Calculated properties

compound & symmetry & case & method & remark & result & experiment \\
\hline
FeIrSi & Pnma, No. 62 & - & r2SCAN meta-GGA & - & formation energy -0.44 eV per atom & - \\
RbCu4TeS2 & P4/mmm & - & r2SCAN meta-GGA & - & volume 19.9 Å³ per atom & - \\
Li6Ir2Ga3 & R-3m & - & r2SCAN meta-GGA & - & density 7.01 g/cm³; energy above competing phases 3 meV/atom; cohesive energy 3.34 eV/atom; states at Fermi level 0.31 per eV per atom & - \\
V₂IrN & P6₃/mmc, No. 194 & - & r2SCAN meta-GGA & - & density 11.41 g/cm³; energy above competing phases 41 meV/atom; cohesive energy 6.25 eV/atom; states at Fermi level 0.52 per eV per atom & - \\
NaIn2AlF6 & Fm-3m & - & DFT (PBE) & - & density 4.32 g/cm³; energy above competing phases 16 meV/atom; cohesive energy 4.25 eV/atom & - \\
calcite calcium carbonate & R-3c, No. 167 & - & optB86b-vdW & - & density 2.72 g/cm³; energy above competing phases -203 meV/atom & density 2.71 g/cm³ (trigonal (marble)) \\
SrCaGe & Pnma & temperature: 900 & scattering in proportion to the density of states in r2SCAN with spin-orbit coupling & - & Seebeck coefficient without doping at 900 K, with scattering in proportion to the density of states -474 μV/K & - \\
NaMnTe₂ & P312, No. 149 & - & r2SCAN meta-GGA & - & calculated band gap 0.00 eV & - \\
SrIn₄ & I4/mmm, No. 139 & - & DFT (PBE) & - & volume 30.4 Å³ per atom & - \\
Ba₂OSe & R-3m, No. 166 & - & r2SCAN+rVV10 & - & formation energy -2.49 eV per atom & - \\
Na₂O (sodium monoxide) & Pnma, No. 62 & - & r2SCAN meta-GGA & - & formation energy -1.27 eV per atom & Na2O (α, cubic): formation enthalpy -418 kJ/mol (298 K) \\
KBiCdO₄ & P2₁/m, No. 11 & - & HSE06 hybrid DFT & - & calculated least direct gap 2.25 eV & - \\
Rb₂CuMoF₆ & Fm-3m, No. 225 & - & DFT (PBE) & - & volume 16.4 Å³ per atom & - \\
Nb3Co5B2 & P4/mbm & - & r2SCAN meta-GGA & - & density 8.53 g/cm³; energy above competing phases 56 meV/atom; cohesive energy 5.84 eV/atom; states at Fermi level 0.57 per eV per atom & - \\
Rb3Bi2Br9 & P321 & - & r2SCAN+rVV10 & - & volume 37.1 Å³ per atom & - \\
LaPtGe & I4₁md, No. 109 & - & DFT (PBEsol) & - & phonon-limited resistivity at 300 K along the best direction 132.07 μΩ cm; ratio of the highest to the lowest resistivity by direction 1.05; phonon-limited resistivity at 77 K by Ziman's formula 29.46 μΩ cm; rise of the phonon-limited resistivity with temperature at 300 K 0.342 % per K; Drude lifetime of the electrons at 300 K 4.2 fs; plasma energy in PBEsol 2.94 eV & - \\
Rb₃ZnH₅ & I4/mcm, No. 140 & - & r2SCAN meta-GGA & - & volume 19.8 Å³ per atom & - \\
FeSc₂O₄(OH) & P3m1, No. 156 & - & r2SCAN+rVV10 & - & net magnetic moment 0.00 μB per atom & - \\
K₂HgGeSe₄ & I-42m, No. 121 & - & HSE06 hybrid DFT & - & calculated band gap 2.43 eV & - \\
YHg & Pm-3m, No. 221 & non-spin-polarized & r2SCAN meta-GGA & - & density 9.45 g/cm³; cohesive energy 2.88 eV/atom; states at Fermi level 0.67 per eV per atom & - \\
TiV₂O₆ & Pmn2₁, No. 31 & - & r2SCAN+U & - & density 4.48 g/cm³; energy above competing phases 8 meV/atom & - \\
TlLuS2 & R-3m & - & r2SCAN+rVV10 & - & formation energy -1.69 eV per atom & - \\
WOF4 & P-1 & - & r2SCAN+D4 & - & volume 14.2 Å³ per atom & WOF4 (C2/m): volume 14.86 Å³/atom (diffraction) \\
KCuHfS₃ & Cmcm, No. 63 & - & the study of doping limits (r2SCAN+rVV10, against HSE06's band edges) & - & p-type doping limit above the valence-band top -0.71 eV; n-type doping limit below the conduction-band bottom 0.16 eV & - \\
Sr₂BiFeO₆ & P2₁/c, No. 14 & - & r2SCAN meta-GGA & - & formation energy -2.12 eV per atom & - \\
Co2AlGeSi & P3m1 & - & r2SCAN meta-GGA & - & density 6.48 g/cm³; cohesive energy 4.62 eV/atom; states at Fermi level 0.30 per eV per atom & - \\
Ge2O3Cl2 & Ccc2 & - & r2SCAN+D4 & - & net magnetic moment 0.00 μB per atom & - \\
PdSeS & P21/c & - & r2SCAN meta-GGA & - & formation energy -0.33 eV per atom & - \\
Rb₃AgSnO₅ & P-1, No. 2 & - & r2SCAN+rVV10 & - & shear modulus 15 GPa; Young's modulus 40 GPa & - \\
ScVO₃ & Cc, No. 9 & - & r2SCAN+U+rVV10 & - & volume 10.8 Å³ per atom & - \\
NaMn₄O₈ & P4₂/m, No. 84 & - & r2SCAN+U & the magnetic order is undecided & largest atomic moment 3.26 μB; magnetisation 0.00 T; lead of parallel spins over the best other order -20 meV per magnetic atom & - \\
Co₂V₄O₁₃ & C2/m, No. 12 & - & r2SCAN+U & - & volume 11.0 Å³ per atom & - \\